MEAM (force field) run on Ni2Al in P-3m1, under biaxial strain of +2% in the (11-20) plane (remark: doubtful: this method may have relaxed the cell to another structure than the given one) finished: V/N = 11.8 A^3/atom
PBE run on Cs2CrS2 in Ibam finished: V/N = 33.6 A^3/atom
CHGNet 0.3.0+D3(BJ) (machine-learned potential) run on HfTi3O8 in C2/m finished: V/N = 11.0 A^3/atom
MACE-MPA-0 (machine-learned potential) run on TaWMoAsP2 in Cm finished: V/N = 15.1 A^3/atom
MACE-MPA-0 (machine-learned potential) run on SnGe in R3m finished: V/N = 29.2 A^3/atom
SevenNet-0 (machine-learned potential) run on InScO3 in C2/m finished: V/N = 13.1 A^3/atom
PBEsol run on In3GaSbAs3 in Pmm2, +1% biaxial strain in the (001) plane finished: V/N = 28.6 A^3/atom
PBE+U run on RbGdW2O8 in C2/c finished: V/N = 14.3 A^3/atom [measured: volume = 13.53 Å³/atom (293 K, diffraction)]
PET-OMAD-S (machine-learned potential) run on Sc2InGaO6 in R3, +1.5% uniaxial strain along [1-100] finished: V/N = 11.4 A^3/atom
PBE+D3(BJ) run on TaReS2Se2 in P3m1 finished: V/N = 19.1 A^3/atom
Tersoff (force field) run on Ge2Si in I-4m2, +1% biaxial strain in the (110) plane finished: V/N = 22.0 A^3/atom
PBEsol run on ZrSi2 in Cmcm, -0.5% biaxial strain in the (001) plane finished: V/N = 16.2 A^3/atom [measured: unstrained ZrSi2 (Cmcm): volume = 16.79 Å³/atom (diffraction)]
PET-OMAD-S (machine-learned potential) run on Ga2Al2PAs3 in P-4m2 finished: V/N = 22.2 A^3/atom
PBE run on FeMn in Pm-3m, external pressure of 10 GPa finished: V/N = 10.7 A^3/atom
revPBE+D3(BJ) run on InGa3Al2N6 in P3m1 finished: V/N = 11.7 A^3/atom
PBEsol run on CsCrF3 in C2/m finished: V/N = 19.4 A^3/atom
PBE run on InAlSb2 in R3m, external pressure of 0.5 GPa finished: V/N = 32.8 A^3/atom
SevenNet-l3i5 (machine-learned potential) run on BeZnO2 in Pmn21, under biaxial strain of -2% in the (001) plane finished: V/N = 9.1 A^3/atom
SevenNet-l3i5 (machine-learned potential) run on Nb7WCN5 in Amm2 finished: V/N = 12.2 A^3/atom
RPBE run on CaAl2TiO6 in I-42m finished: V/N = 10.1 A^3/atom
PBE run on AgCd2CCl in Pmm2, Pmm2 ordering finished: V/N = 18.9 A^3/atom
PET-OMAD-S (machine-learned potential) run on AuCo4InS8 in F-43m, external pressure of 4 GPa finished: V/N = 15.7 A^3/atom
PBE run on Hf3Zr3CN5 in Cm, +2% uniaxial strain along [100] finished: V/N = 12.2 A^3/atom
SevenNet-l3i5 (machine-learned potential) run on Sr2SnZrO6 in Amm2 finished: V/N = 14.4 A^3/atom
SevenNet-0 (machine-learned potential) run on GaPN2O in Cm finished: V/N = 12.3 A^3/atom
PBE+D3(BJ) run on In in R-3m finished: V/N = 26.3 A^3/atom [measured: In (I4/mmm): volume = 26.02 Å³/atom (diffraction)]
PBEsol run on Ga3BP3Sb in P3m1 finished: V/N = 19.6 A^3/atom
PET-OMAD-S (machine-learned potential) run on PbSi5Ge6 in P3m1, uniaxially strained by +3% along [0001] finished: V/N = 23.0 A^3/atom
SevenNet-0 (machine-learned potential) run on delafossite CuAlO2 in R-3m finished: V/N = 10.2 A^3/atom [measured: volume = 10.04 Å³/atom (diffraction)]
SevenNet-0 (machine-learned potential) run on wurtzite AlAs in P63mc finished: V/N = 23.6 A^3/atom [measured: AlAs (F-43m): volume = 22.67 Å³/atom (diffraction)]
PBEsol run on Al3AsSb2 in I-4m2 finished: V/N = 27.1 A^3/atom
PET-OMat-S (machine-learned potential) run on Ag4Te3 in R-3m finished: V/N = 25.0 A^3/atom